[r2SCAN] Li2Pd5P3 (Cmc21): volume = 14.8 Å^3/atom
[r2SCAN] Sn₂CuSb₃ (Cc, no. 9): volume = 31.7 Å^3/atom
[r2SCAN] Ni₄TiP₂ (P4₂/mnm, no. 136): volume = 11.5 Å^3/atom
[r2SCAN] Ni, spin polarisation off: volume = 10.4 Å^3/atom [observed: Ni (Fm-3m): volume 10.94 Å³/atom (diffraction)]
[r2SCAN] AlF₃ (P4/nmm, no. 129): volume = 11.7 Å^3/atom [observed: volume 11.63 Å³/atom (diffraction)]
[r2SCAN] Rh₂WMg (I4/mmm, no. 139): volume = 14.7 Å^3/atom
[r2SCAN] AlY₄N₃ (P6₃/mmc, no. 194): volume = 17.5 Å^3/atom
[r2SCAN] BeTe (F-43m): volume = 22.6 Å^3/atom
[r2SCAN+rVV10] LuCoC2 (Amm2): volume = 11.2 Å^3/atom
[r2SCAN] ZnNi₃Si₂ (P1, no. 1): volume = 11.3 Å^3/atom
[r2SCAN+rVV10] alpha-NaFeO2-type SrHfN2 (R-3m): volume = 14.2 Å^3/atom
[r2SCAN] anti-CdI2-type Ta₂C: volume = 13.8 Å^3/atom [observed: volume 13.77 Å³/atom (293 K, diffraction)]